First-principles data

TiPt₅P (space group P4/mmm, #123) (+3% biaxial strain parallel to (001)) was studied in OFR2, where its volume equals 15 Å³ per atom.
Within DFT-PBEsol, Nb₃Mo₂Cu₂ (space group R3m, #160) (at 3 gigapascals) is found to have a volume of 15 Å³ per atom.
Within PET-MAD-S 1.6 (machine-learned potential), K₂GaBSe₄ (space group Ama2, #40) is found to have a volume of 28 Å³ per atom.
LiN3 (space group R-3m) was studied in DFT-PBEsol, where its volume equals 11 Å³ per atom.
Within DFT-PBEsol, Co₂CuAl₄ (space group R3̄m, #166) is found to have a volume of 13 Å³ per atom.
Within SevenNet-l3i5 (machine-learned potential), RuIr₄Ni (space group Amm2, #38) is found to have a volume of 14 Å³ per atom.
Within DFT-r2SCAN, NaIn₄I₅ (space group R3̄m, #166) is found to have a volume of 41 Å³ per atom.
Within HISS, CoIn₂ (space group Fddd, #70) (uniaxial [001] strain of +0.75%) is found to have a volume of 18 Å³ per atom. Experimentally, unstrained CoIn2 (Fddd) has a volume of 18.46 Å³/atom (diffraction).
Within DFT-r2SCAN, Hf₅TiRh₈In₂ (space group P2/m, #10) (+1.2% biaxial strain parallel to (100)) is found to have a volume of 17 Å³ per atom.
Within PET-OMat-S (machine-learned potential), Ge₂Si₃C₂ (space group R3m, #160) (at 3 gigapascals) is found to have a volume of 15 Å³ per atom.
Within DFT-r2SCAN, HfTiNi₂Si₂ (space group R3m, #160) is found to have a volume of 15 Å³ per atom.
Au2ScInS4 (space group P2221) was studied in DFT-PBEsol, where its volume equals 23 Å³ per atom.
Within mBEEF, IrAsF₆ (space group R3̄, #148) is found to have a volume of 13 Å³ per atom.
CoC4N2H4Br2 (space group Cmmm) was studied in rVV10 (remark: doubtful: it relaxed to a cell whose proportions differ from the given one's by over 8%), where its volume equals 12 Å³ per atom.
ZrNiGe (space group P4/nmm) (at 10 GPa) was studied in optPBE-vdW, where its volume equals 15 Å³ per atom.
Cd₂Zn₂Se₃Te (space group C2, #5) (+0.5% biaxial strain parallel to (001)) was studied in DFT-HSE06, where its volume equals 27 Å³ per atom.
Within DFT-HSE06, RuPdP (space group F4̄3m, #216) is found to have a volume of 14 Å³ per atom.
Sr₃PbH₂ (space group Cmcm, #63) was studied in SevenNet-l3i5 (machine-learned potential) (remark: doubtful: it relaxed to a cell whose proportions differ from the given one's by over 8%), where its volume equals 27 Å³ per atom.
Y2Ni2In (space group Immm) was studied in PET-OMat-S (machine-learned potential), where its volume equals 20 Å³ per atom.
Within DFT-HSE06, ScNb3C2P2 (space group P3m1) (+1% uniaxial strain along [1-100]) is found to have a volume of 14 Å³ per atom.
Within GAM, Zr₆NiIn₂ (space group P6̄2m, #189) is found to have a volume of 22 Å³ per atom.
Within DFT-r2SCAN, Mg6S2SeTe3 (space group P3m1) is found to have a volume of 28 Å³ per atom.
Within optB88-vdW, SrCd4Ge3 (space group P4/mmm) is found to have a volume of 25 Å³ per atom.
Within DFT-PBEsol, MnIrCoAl (space group P4/nmm, #129) (uniaxial [001] strain of +0.8%) is found to have a volume of 13 Å³ per atom.
Within DFT-r2SCAN, Ti₂Nb₂CN (space group P3m1, #156) is found to have a volume of 13 Å³ per atom.
ordered Ta₀.₅Nb₀.₅N (space group Cm, #8) (at 3 gigapascals) was studied in MACE-MPA-0 (machine-learned potential), where its volume equals 13 Å³ per atom.
PbZnTe₂ (space group R3̄m, #166) (at 1.5 gigapascals) was studied in PET-OMat-S (machine-learned potential), where its volume equals 28 Å³ per atom.
Within PET-OMat-S (machine-learned potential), Sc₂OsNi (space group P4/mmm, #123) is found to have a volume of 16 Å³ per atom.
Mn₃Co₄Ge (space group P4/mmm, #123) was studied in DFT-r2SCAN, where its volume equals 12 Å³ per atom.
CaPt2AlSn (space group P4/nmm) was studied in AM05, where its volume equals 20 Å³ per atom.
C₁₀H₈BF₂N₂ (space group P1̄, #2) was studied in rVV10, where its volume equals 9 Å³ per atom.
Within DFT-r2SCAN, PtGe (space group P63/mmc) is found to have a volume of 17 Å³ per atom. Experiment gives PtGe (Pnma) a volume of 16.14 Å³/atom (diffraction).